Ba2LaNbO6 (C2/m): calculated and measured properties

### Static dielectric constant
| source | value | notes |
|---|---|---|
| GGA-PBEsol | 49.5 | calculated |
| r²SCAN | 47.5 | calculated |
| r2SCAN+D3(BJ)-ATM | 45.09 | calculated |
| r2SCAN+D3(BJ) | 44.35 | calculated |
| lab | 45 | Hakki-Coleman resonator |

### Volume
| source | value | notes |
|---|---|---|
| PET-MAD-S 1.6 (machine-learned potential) | 16.16 Å³/atom | calculated |
| PET-OMAD-S (machine-learned potential) | 16.08 Å³/atom | calculated |
| LDA | 15.51 Å³/atom | calculated |
| r2SCAN+D3(BJ) | 16.04 Å³/atom | calculated |
| RPBE | 16.97 Å³/atom | calculated |
| GGA-PBEsol | 15.82 Å³/atom | calculated |
| PET-MAD-S 1.6+D3(BJ) (machine-learned potential) | 16.01 Å³/atom | calculated |
| SevenNet-l3i5+D3(BJ) (machine-learned potential) | 16.36 Å³/atom | calculated |
| HSE | 16.04 Å³/atom | calculated |
| WC | 15.96 Å³/atom | calculated |
| vdW-DF-cx | 16.04 Å³/atom | calculated |
| LC-ωPBE | 15.98 Å³/atom | calculated |
| GGA-PBE | 16.5 Å³/atom | calculated |
| r²SCAN | 16.19 Å³/atom | calculated |
| lab | 16.10 Å³/atom | diffraction |
| lab | 15.61 Å³/atom | 300 K, diffraction |